Computed values

Experimentally, Ag2SO4 (Fddd) has a volume of 13.40 Å³/atom (diffraction). orthorhombic Ag2SO4 in #70 was studied in PBEsol, where its average volume per atom equals 13.6 Å^3/atom.
Measurements on Sn (diamond cubic (alpha-Sn), Fd-3m) find a highest zone-centre phonon of 198 cm⁻¹ (film, 300 K, Raman spectroscopy). α-Sn in #227 was studied in PBE+D3 (remark: without LO-TO splitting), where its top zone-centre optical mode equals 180 cm^-1.
Within r²SCANh, CdCl2-type NiI2 in R-3m (remark: in its own antiferromagnetic order) is found to have a net magnetization of 0.00 μ_B/atom.
When Bi (R-3m) is measured, the bulk modulus is 31.3 GPa (293 K). Within revPBE+D3, rhombohedral Bi is found to have a bulk modulus of 43 GPa.
Within MS2, L12 Rh3Nb is found to have an E_form of -0.57 eV per atom.
When BaMn2P2 (I4/mmm) is measured, a = 4.038, c = 13.065 Å (ThCr2Si2-type tetragonal, 300 K, powder XRD). BaMn2P2 in I4/mmm was studied in r²SCAN0, where its a-axis lattice constant equals 4.122 Å and its cell parameter along the c axis equals 13.283 Å.
When Zr (P63/mmc) is measured, the bulk modulus is 94.9 GPa (hcp). α-Zr in #194 was studied in MS2, where its bulk modulus equals 97 GPa.
Measurements on In2Ba2Se5 (Pbca) find a = 12.225, b = 13.657, c = 13.182 Å (diffraction, on the paper's own axes). In2Ba2Se5 in #61 was studied in r²SCAN+D4, where its a-axis lattice constant equals 12.296 Å, its unit cell dimension b equals 13.737 Å and its cell parameter along the c axis equals 13.255 Å.
In experiments on RbF (Fm-3m), the electronic permittivity is 1.93 (square of refractive index). Within revPBE+D3, B1 RbF is found to have a high-frequency dielectric constant of 2.03.
As measured, HgSe (F-43m) has a C44 of 22.7 GPa (ultrasonic wave velocities). Within optB88-vdW, tiemannite (HgSe) is found to have an elastic modulus C33 of 52.2 GPa, an elastic modulus C44 of 18.1 GPa and an elastic modulus C66 of 18.1 GPa.
Within r²SCANh, cubic double perovskite TaYbBa2O6 is found to have an E_form of -3.44 eV per atom.
In the lab, C (Fd-3m) shows a smallest direct gap of 7.3 eV (ultraviolet reflectance with Kramers-Kronig analysis). Within B3LYP, diamond (C) is found to have a computed Eg (direct) of 7.43 eV.
inverse Heusler Fe2CoSi in F-43m was studied in PBE0, where its spin magnetic moment of Fe equals 3.08 μ_B and its spin magnetic moment of Co equals 1.67 μ_B.
In the lab, CdLiP (F-43m) shows a = 6.087 Å (MgAgAs type). half-Heusler CdLiP was studied in PBE0, where its a-axis lattice constant equals 6.086 Å.
In the lab, Na3Sb (P63/mmc) shows a band gap of 1.1 eV (hexagonal, Na3As type, n-type). hexagonal Na3Sb (based on the r²SCAN-rVV10 crystal structure) was studied in G₀W₀@HSE06, where its computed energy band gap equals 1.54 eV.
In the lab, AlH3 (R-3c) shows a formation enthalpy of -2.75 kcal/mol (hexagonal, 298 K). Within r²SCANh, AlH3 in #167 is found to have an E_form of -0.08 eV per atom.